DFT results

[LDA] trilithium antimonide (Li3Sb) (Pm-3n): V/N = 16.8 Å³/atom; vs expt.: Li3Sb (Fm-3m): volume 17.64 Å³/atom (diffraction)
[r2SCAN+rVV10] Si3Ge2Sn (I-4m2), pressurized to 2 GPa: V/N = 22.4 Å³/atom